| formula | space group | system | measured | method | remark | result |
|---|---|---|---|---|---|---|
| InGaAlP3 | P3m1 | +1% biaxial strain in the (0001) plane | - | PBE | - | hole mass (harmonic mean over directions) 0.239 m_e |
| HfVSi2 | Pmmm | - | - | PBE | - | density 7.738 g/cm³; mean distance to the nearest neighbour 2.635 Å; lattice constant a 3.602 Å; lattice constant b 3.846 Å; lattice constant c 4.424 Å; mean distance from the Hf site to its 12 nearest neighbours 2.806 Å |
| NbRuS4 | P21/c | at 5 GPa | - | PBE | - | density of states within about 0.4 eV of the Fermi level 0.550 states/eV per atom |
| Bi2TiAlO6 | R3 | - | - | LDA | - | density of states within about 0.2 eV of the Fermi level 0.315 states/eV per atom |
| InAlP2 | P3m1 | +1% (0001) biaxial strain | Al0.5In0.5P (alloy, F-43m): smallest direct gap 2.61 eV (film, 6e+17 carriers per cm³, p-type cladding layer in laser structure, photoreflectance) | PBE | - | calculated band gap 1.2 eV |
| Pb3HfZr2S9 | Cmmm | on the lattice of Pb3HfTi2S9 | - | r²SCAN | - | calculated band gap 0.9 eV |
| YSc2AlN4 | I-4m2 | -1.5% (001) biaxial strain | - | PBEsol | - | lattice constant a 4.476 Å; lattice constant c 8.980 Å; density 4.834 g/cm³; mean distance to the nearest neighbour 2.182 Å; shortest distance from Sc to its first shell of neighbours 2.175 Å; longest distance from Sc to its first shell of neighbours 2.339 Å |
| TaSiC2 | P63mc | shear strain of +5.4% between the [1-100] and [11-20] directions | - | PBEsol | - | calculated band gap 0.0 eV |
| Co3N4 | Fd-3m | - | - | PBEsol | - | calculated band gap 0.0 eV |
| Heusler Rh2CuSn | Fm-3m | - | - | WC | - | density of states within about 0.2 eV of the Fermi level 0.404 states/eV per atom; mean Fermi velocity 5.039 10⁵ m/s |
| Al3B3N4As2 | P3m1 | - | - | TPSS | doubtful: it includes the strain energy of another functional's geometry | formation energy -0.1 eV per atom |
| Ge3Si5 | Amm2 | ε_biax = +2% in the (100) plane, all other strains zero | - | r²SCAN | - | hole mass (harmonic mean over directions) 0.159 m_e |
| ZrO2 | I41/amd | on the lattice of TiO2 | - | PBEsol | - | mean electron effective mass 0.45 electron masses |
| Hf4TiSe10 | - | two-dimensional crystal, isotropic in-plane strain of -1% | - | r²SCAN | - | ionization potential 5.7 eV |
| Ga3AlN2P2 | Cm | -2.4% [010] uniaxial strain, lateral dimensions fixed | - | r²SCAN | - | calculated band gap 0.0 eV |
| WMoS4 | - | two-dimensional crystal, εyy = +3%, other strain components zero, y in-plane and ⊥ shortest lattice vector | - | HSE06 | - | calculated smallest direct gap 2.167 eV |
| alumotantite (aluminum orthotantalate) | - | -2% strain applied along the [010] axis | - | PBEsol | - | hole mass (harmonic mean over directions) 1.477 m_e; energy relative to the unstrained cell 4.276 meV/atom; uniaxial stress, positive in tension -6.639 GPa |
| GeHf3O8 | Cmmm | - | - | PBE | - | formation energy -3.0 eV per atom |
| AlGaB2N4 | Amm2 | - | - | PW91 | - | calculated smallest direct gap 3.280 eV |
| In2Ga2AlSb5 | C2 | - | - | r²SCAN | - | volume 31 Å³ per atom |
| Bi2InN3 | P-3m1 | - | - | PET-OMat-S (machine-learned potential) | without LO-TO splitting | highest zone-center phonon frequency 423 cm⁻¹ |
| Fe4CdB4Pb | Cmmm | at 16 GPa | - | r²SCAN | - | net magnetic moment 0.6 μB per atom |
| griceite (lithium fluoride) | - | at 2.5 GPa | LiF (Fm-3m) at ambient pressure: volume 8.17 Å³/atom (diffraction) | r²SCAN | - | volume 8 Å³ per atom |
| SrCaHf2O6 | P4/mmm | - | - | PBE | - | lowest optical phonon at the zone centre (negative if imaginary) -131.4 cm⁻¹ |